Computed values

tetragonal hafnium dioxide was studied in PBEsol+SOC, where its volume equals 11 Å^3/atom. Experimentally, HfO2 (P21/c) has a volume of 11.53 Å³/atom (diffraction).
Rh3PtAl4 (No. 166) was studied in vdW-DF-cx (remark: doubtful: it includes the strain energy of another functional's geometry), where its enthalpy of formation equals -1.0 eV per atom.